DFT results

LAK gives orthorhombic Sc<sub>3</sub>FeO<sub>6</sub> [Cmc2<sub>1</sub>] (ferromagnetic order) (remark: doubtful: it includes the strain energy of another functional's geometry) an energy of formation of -3.32 eV per atom.
HSE06 hybrid DFT predicts that rhombohedral NiMoCl<sub>6</sub> [R-3] has an energy of formation of -1.00 eV per atom.
BLYP predicts that trigonal Ti<sub>3</sub>Ni<sub>2</sub>Cu [P-3m1] (remark: doubtful: it includes the strain energy of another functional's geometry) has an energy of formation of -0.27 eV per atom.
PET-OMat-S (machine-learned potential) gives tetragonal Al<sub>5</sub>N<sub>2</sub>P<sub>2</sub>Bi [I-4m2] an energy of formation of -0.49 eV per atom.
RPA@r²SCAN predicts that YCu [Cmcm] has an energy of formation of -0.24 eV per atom. When YCu (Pm-3m) is measured, the formation enthalpy is -39 kJ/mol.
r²SCAN+D3(BJ) gives tetragonal LiF<sub>5</sub> [I4<sub>1</sub>/amd] (remark: doubtful: it includes the strain energy of another functional's geometry) an energy of formation of -0.81 eV per atom.
PET-OMat-S (machine-learned potential) gives orthorhombic Lu<sub>2</sub>Rh<sub>5</sub>B<sub>4</sub> [Fmmm] an energy of formation of -0.71 eV per atom.
BLYP predicts that Cs2SnF2Br2Cl2 [Fmmm] (remark: doubtful: it includes the strain energy of another functional's geometry) has an energy of formation of -1.94 eV per atom.
DFT-LDA gives Zn3CuO4 [P-43m] an energy of formation of -1.37 eV per atom.
DFT-LDA predicts that tetragonal Be<sub>2</sub>Hg<sub>3</sub>SSe<sub>4</sub> [I-4m2] (remark: doubtful: it includes the strain energy of another functional's geometry) has an energy of formation of -0.39 eV per atom.
WC gives tetragonal Ba<sub>4</sub>SbTe<sub>2</sub>Br [I4/mmm] an energy of formation of -1.68 eV per atom.
RPA@PBEsol predicts that trigonal Hf<sub>2</sub>Mn<sub>4</sub>Al<sub>3</sub> [P-3m1] (ferromagnetic order) (remark: doubtful: it includes the strain energy of another functional's geometry) has an energy of formation of -0.26 eV per atom.
r2SCAN meta-GGA gives rhombohedral Rb<sub>3</sub>SbF<sub>6</sub> [R3] an energy of formation of -2.82 eV per atom.
MACE-MPA-0 (machine-learned potential) predicts that orthorhombic Ca<sub>3</sub>Zn [Cmcm] has an energy of formation of -0.14 eV per atom.
PET-OMat-S (machine-learned potential) predicts that orthorhombic Ta<sub>4</sub>VW [Pmma] has an energy of formation of -0.02 eV per atom.
MACE-MPA-0 (machine-learned potential) predicts that monoclinic Fe<sub>3</sub>CoNi<sub>8</sub> [C2/m] has an energy of formation of -0.08 eV per atom.
r2SCAN meta-GGA gives rhombohedral Zr<sub>2</sub>Ti<sub>3</sub>Cr [R-3m] an energy of formation of 0.08 eV per atom.
DFT (PBEsol) predicts that AuPbBi [F-43m] has an energy of formation of -0.06 eV per atom.
SevenNet-0 (machine-learned potential) gives Mg3Hg2SeTe4 [R3m] an energy of formation of -0.64 eV per atom.
RPA@r²SCAN predicts that orthorhombic TiMoN<sub>2</sub> [Pmm2] has an energy of formation of -1.09 eV per atom.
vdW-DF3-opt1 predicts that monoclinic Ag<sub>2</sub>AuIn<sub>4</sub> [C2/m] has an energy of formation of -0.07 eV per atom.
r²SCAN+rVV10 gives rhombohedral zirconium diselenide [R-3m] an energy of formation of -1.56 eV per atom.
DFT (PBEsol) gives orthorhombic WCrPt<sub>2</sub> [Cmmm] (remark: not the ground state) an energy of formation of -0.16 eV per atom.
PET-OMAD-S (machine-learned potential) predicts that PbZn5S5Se [P3m1] has an energy of formation of -0.68 eV per atom.